Simulation summary

| formula | space group | case | theory | V/N [Å³ per atom] | measured |
|---|---|---|---|---|---|
| CoPtNi6 | P4/mmm | - | EAM (force field) | 11.2 | - |
| Ga2BN3 | R3, rhombohedral | - | r2SCAN | 9.4 | - |
| wurtzite AlP | P63mc | at 4 GPa | GFN1-xTB (tight binding) | 20.4 | - |
| Al3As2Sb | P3m1, trigonal | - | r2SCAN | 25.0 | - |
| MoSiC2 | R3m, rhombohedral | - | PET-OMat-S (machine-learned potential) | 11.6 | - |
| iron cobalt fluoride (FeCoF4) | Cmmm, orthorhombic | [010] axis strained uniaxially by -2.4% | PBE | 12.1 | - |
| KAlNb2O6 | P4/mmm | - | r2SCAN | 12.8 | - |
| cadmium mercury telluride (Cd5HgTe6) | C2/m, monoclinic | pressurized to 1 GPa | PET-MAD-S 1.6 (machine-learned potential) | 28.5 | - |
| scandium gallium nitride (Sc5GaN6) | P4/mmm, tetragonal | biaxially strained by +2% in the (001) plane | PBEsol | 11.3 | - |
| Ta2O5 | Pmmn | -2.25% biaxial strain in the (100) plane | PBE | 13.8 | unstrained Ta2O5 (Pmmm): volume = 12.73 Å³/atom (diffraction) |
| Sn4VS9Se | P3m1, trigonal | biaxially strained by -2.4% in the (0001) plane | PBE+D3(BJ) | 21.0 | - |
| barium zirconium titanium sulfide (Ba2ZrTiS6) | P-3m1, trigonal | biaxially strained by -2.4% in the (11-20) plane | PBEsol | 22.6 | - |